Simulation summary

crystal; symmetry; case; method; cell volume per atom [Å3/atom]; expt.
SrPbRu2O6; Pmma; Pmma order with 67% unlike pairs; PBE; 12.5; -
Ba2ZrTiO6; P4/mmm; -; RPBE; 14.4; -
K3BrI2; P4/mmm; -; PBEsol; 35.5; -
NiCO3; R-3c; +0.5% biaxial strain in the (0001) plane; r²SCAN; 9.0; unstrained NiCO3 (R-3c): volume 8.98 Å³/atom (diffraction)
LaScO3; P3m1; -; LDA; 13.2; LaScO3 (Pnma): volume 13.31 Å³/atom (diffraction)
La2AlRuS6; P4/mmm; -; MACE-MPA-0 (machine-learned potential); 20.8; -
ordered CoGe0.125Si0.875; R3; -; PBEsol; 10.7; -
Ga2CS; P3m1; +3.6% biaxial strain in the (10-10) plane; rSCAN; 17.0; -